DFT results

CrFeIr2 in Pmmm was studied in PBEsol+SOC (remark: doubtful), where its calculated band gap equals 0.00 eV.
Within PBEsol, ZrCo7 in Fm-3m (remark: without LO-TO splitting) is found to have a maximum zone-center phonon frequency (no LO-TO splitting) of 297 cm⁻¹.
Within optB86b-vdW, TaCo4Si5 in P4/mmm (remark: doubtful: it includes the strain energy of another functional's geometry) is found to have a ΔHf of -0.35 eV atom⁻¹.
alpha-CsReO4 in I41/amd (at 4 GPa) was studied in r2SCAN0, where its calculated band gap equals 6.73 eV.
Sr6AgIn in I4/mmm ([110] axis strained uniaxially by -0.75%) was studied in PBEsol, where its calculated band gap equals 0.00 eV.
Within SCAN, chalcopyrite CuBSe2 (under an applied pressure of 3 GPa) is found to have a V/N of 16.3 Å³/atom.
Within PBEsol, GeSeO in P31 is found to have an incompressibility of 33 GPa.
Within HSE06, TiNbSn2As2 in P4mm (+3% (001) biaxial strain) is found to have a density of states within about 0.2 eV of the Fermi energy of 0.263 states/eV per atom, a ΔE vs. the undeformed cell of 28.86 meV atom⁻¹ and an average in-plane normal stress (+ tensile, − compressive) of 7.317 GPa.
Within HSE06, Fe4P5O13 in P-1 (remark: not the ground state; doubtful: the cells may be in different spin or electronic states, so their differences needn't come from the stated change) is found to have a net magnetization of 0.82 μB per atom.
LiSnNO in Pmmn was studied in PBEsol, where its incompressibility equals 115 GPa.
HfFe2 in Fd-3m (up-up-down-down spin configuration) was studied in TM, where its net magnetization equals 0.00 μB per atom. Measurements on HfFe2 (MgCu2 type, Fd-3m) find a saturation moment per atom of 0.973 μB.
AgC4N3 in Ima2 (+0.8% (010) biaxial strain) was studied in HSE06+D3(BJ), where its calculated band gap equals 4.72 eV.
Within AM05, Y4SnSbS2 in P2/m (-0.8% (010) biaxial strain) is found to have a density of states within about 0.2 eV of the Fermi energy of 0.334 states/eV per atom.
Within SevenNet-0 (machine-learned potential), NbW2CoAl2 in Pmma (remark: doubtful: it relaxed to a cell whose proportions differ from the given one's by over 8%) is found to have an incompressibility of 208 GPa.
Re3S4Se2 in P3m1 was studied in rev-vdW-DF2, where its V/N equals 18.7 Å³/atom.
Within PBEsol, ordered PbSe0.5Te0.5 in Fd-3m is found to have a V/N of 30.7 Å³/atom.
K3TaSeTe3 in R3m ([0001] axis strained uniaxially by +0.5%) was studied in HSE06, where its calculated band gap equals 2.06 eV.
MnCoCd2 in P4/mmm was studied in PET-OMat-S (machine-learned potential), where its ΔHf equals 0.28 eV atom⁻¹.
Within r2SCAN, MnSn2 in I4/mcm is found to have a density of states within about 0.4 eV of the Fermi energy of 0.615 states/eV per atom, a spin polarization near EF of -32.12 % and a maximum site-projected spin moment of 3.800 μB. In experiments on it, the ordered moment is 2.33 μB (tetragonal, for Mn, 4.2 K).
Nb2Mn3Pd in P63/mmc was studied in HSE06, where its ΔHf equals 0.80 eV atom⁻¹.
ScCu5Sb in P4/mmm was studied in PET-MAD-S 1.6 (machine-learned potential), where its ΔHf equals 0.05 eV atom⁻¹.
KLiMoO4 in I-4 was studied in HSE06, where its calculated direct gap Eg,dir equals 6.322 eV.
Within HSE06, LaAlSiO in P63mc is found to have a calculated direct gap Eg,dir of 1.516 eV and a hole effective mass (harmonic mean over directions) of 0.569 mₑ.
Au2NiSn in P4/mmm was studied in HSE12s, where its V/N equals 17.4 Å³/atom.
Co4NiPd3 in R-3m was studied in PET-OMat-S (machine-learned potential), where its polycrystalline shear modulus in the Voigt-Reuss-Hill approximation equals 81.74 GPa, its Hill-averaged Young's modulus equals 211.8 GPa, its elastic modulus C11 equals 300.5 GPa, its elastic modulus C12 equals 116.9 GPa, its elastic modulus C13 equals 98.30 GPa and its elastic modulus C33 equals 326.5 GPa.
chalcopyrite AgAlSe2 ([001] axis strained uniaxially by -0.5%) was studied in r2SCAN, where its absorption edge at α = 10 μm⁻¹ equals 3.303 eV, its optical reflectivity at a wavelength of 589 nm equals 21.80 %, its optical constant n at 589 nm equals 2.748, its imaginary part of the refractive index at 589 nm equals 0.103, its optical constant n at 193 nm equals 2.476 and its imaginary part of the refractive index at 193 nm equals 1.625. As measured, unstrained AgAlSe2 (chalcopyrite, I-42d) has a refractive index of 2.47.
Within HSE06, ordered CdS0.75Te0.25 in Cmmm (remark: doubtful: it includes the strain energy of another functional's geometry) is found to have a ΔHf of -0.49 eV atom⁻¹.
ordered Mg0.5Zn0.5S in P1 (P1 ordering) was studied in PET-OMAD-S (machine-learned potential), where its total-energy difference E − E(ordered Cm) equals 2.628 meV atom⁻¹.
ordered In0.75Ga0.25Sb in R-3m was studied in MACE-MPA-0 (machine-learned potential) (remark: without LO-TO splitting), where its maximum zone-center phonon frequency (no LO-TO splitting) equals 107 cm⁻¹.
RbLuS2 in P63/mmc was studied in MACE-MPA-0 (machine-learned potential), where its V/N equals 26.6 Å³/atom. When RbLuS2 (R-3m) is measured, the volume is 26.25 Å³/atom (293 K, diffraction).
Ag2HgSiSeTe3 in Cm was studied in HSE06, where its V/N equals 30.2 Å³/atom.
Within HSE06, LN-type ZnSnO3 is found to have a calculated direct gap Eg,dir of 3.151 eV. Experimentally, it has a band gap of 3.4 eV.